First-principles data

WC predicts that a ZnMn(110) slab (space group Pm-3m) (10.4 Å slab) (remark: doubtful: it includes the strain energy of another functional's geometry) has a surface formation energy of 1.90 J/m^2.

PET-MAD-S 1.6 (machine-learned potential) predicts that the (11-20) surface of InGa2PSb2 (space group P3m1) (6.5 Å film) has a surface formation energy of 0.48 J/m^2.

DFT (PBE) gives N replacing O (site 3 of 3) in ordered Ge0.75Si0.25O2 (space group Cmmm) (1 of 16 replaced) a total spin magnetic moment of the cell of 0.999 μB and a highest spin moment of any atom of 0.560 μB.

DFT (PBE) predicts that a bcc molybdenum(111) slab (6.4 Å slab) has a work function Φ of 3.92 eV. Measurements on the (111) surface of Mo (Im-3m) find a work function of 4.55 eV (bcc, single crystal, (111) face).

RPBE gives a freestanding sheet of GaS (gallium(II) sulfide) an electron affinity (EA) of 3.60 eV.

DFT (PBE) predicts that a NiCo2Ir(110) slab (space group Pmmm) (4.2 Å slab) (remark: not the ground state) has an average nearest-neighbor distance of 2.465 angstrom, a separation of the film's two opposite outermost atomic planes of 2.048 angstrom and a shortest interatomic distance of 2.429 angstrom.

r2SCAN meta-GGA predicts that a freestanding sheet of BiSnSbTe4 (space group R3m) (1-layer) (remark: doubtful) has an electron affinity (EA) of 4.24 eV.

DFT-LDA gives Ba3CaZn2N4 (space group Amm2) a cell volume per atom of 19.9 Å3/atom.

PET-OMat-S (machine-learned potential) gives a neutral missing Zn atom in ZnBeSe2 (space group R3m) (supercell size: 28 atoms, reference: pure elements) a ΔEf of 2.93 eV.

PET-OMAD-S (machine-learned potential) gives LaAuAl3 (space group I4mm) a cell volume per atom of 20.3 Å3/atom.

r2SCAN meta-GGA gives Ga replacing Ge in A15 niobium-germanium (1 of 8 replaced) a length of lattice vector a of 5.146 angstrom, an average bond length at the dopant site (12 nearest neighbors) of 2.894 angstrom and a ΔV/V (per-atom volumes) of 0.121 %.

r2SCAN meta-GGA predicts that ordered Sn0.375Ge0.625 (space group P-43m) has a cell volume per atom of 27.2 Å3/atom.

r2SCAN meta-GGA predicts that ordered LiAl0.25Ga0.75O2 (space group P1) has a formation enthalpy of -2.44 eV atom⁻¹.

DFT (PBE) predicts that a (311) film of Sr (about 8 Å thick) has a mean density of states in a window of roughly ±0.2 eV centred on EF of 1.501 states/eV per atom.

DFT (PBE) predicts that Cl substituting for Te in a sheet of CuTe (6.25% Cl) has a mean density of states in a window of roughly ±0.4 eV centred on EF of 0.374 states/eV per atom.

PBE+D3(BJ) predicts that Cd2MgCl6 (space group P-31m) has a cell volume per atom of 24.1 Å3/atom.

DFT (PBEsol) gives the (110) surface of fluorite-type Al2Cu (space group Fm-3m) (8.1 Å film) an average nearest-neighbor distance of 2.476 angstrom, a separation of the film's two opposite outermost atomic planes of 6.084 angstrom and a shortest interatomic distance of 2.471 angstrom.

revPBE gives a (11-20) slab of SiC (silicon carbide) (space group P6_3/mmc) (5.7 Å slab) (remark: doubtful) a work function Φ of 5.81 eV. In the lab, SiC (alpha, P63mc) shows a work function of 4.6 eV (300 K).

r2SCAN meta-GGA gives a neutral O interstitial in Hf2CO (space group R-3m) (28-atom cell) a mean density of states in a window of roughly ±0.4 eV centred on EF of 0.206 states/eV per atom.

DFT (PBEsol) gives CoNi3Si8 (space group Pm-3m) a mean density of states in a window of roughly ±0.4 eV centred on EF of 0.197 states/eV per atom.

DFT-LDA gives In2ScYN4 (space group Pmm2) a harmonic mean of the directional hole effective masses of 0.673 mₑ.

rev-vdW-DF2 gives CoPAs2Cl2 (space group C2) a formation enthalpy of -0.21 eV atom⁻¹.

DFT (PBE) predicts that the (001) surface of WGe2 (space group I4/mmm) (8.3 Å film) has a surface formation energy of 1.44 J/m^2.

DFT (PBE) predicts that fcc iridium (space group Fm-3m) has a cell volume per atom of 14.5 Å3/atom. As measured, it has a volume of 14.15 Å³/atom (diffraction).